Calculated properties

trigonal Mg2SiO4 (magnesium orthosilicate) [P-3m1], -1% [0001] uniaxial strain | MACE-MPA-0 (machine-learned potential) (remark: without LO-TO splitting) | ω_max(Γ) 930 1/cm; vs measured: unstrained Mg2SiO4 (spinel, Fd-3m): highest zone-centre phonon 837 cm⁻¹ (powder, micro-Raman)
orthorhombic NbMo3Se8 (niobium molybdenum selenide) [Pmm2], biaxially strained by -1.5% in the (001) plane | GFN1-xTB (tight binding) (remark: doubtful: it relaxed to a cell whose proportions differ from the given one's by over 8%) | V/N 18.7 Å^3/atom
cubic intermetallic Mg3Bi [Pm-3m] | DFT (PBEsol) (remark: doubtful) | mean carrier speed at the Fermi energy 9.963 10⁵ m/s | shear modulus (VRH average) 10.68 GPa | isotropic Young's modulus in the Voigt–Reuss–Hill (VRH) scheme 29.59 GPa | C44 12.31 GPa | Poisson's ratio (Voigt–Reuss–Hill average) 0.385 | polycrystalline longitudinal sound velocity 3.412 km/s
trigonal ordered ScIn0.5Ga0.5O3 [P-3m1] | WC | hole eff. mass (directional harmonic avg.) 0.678 m0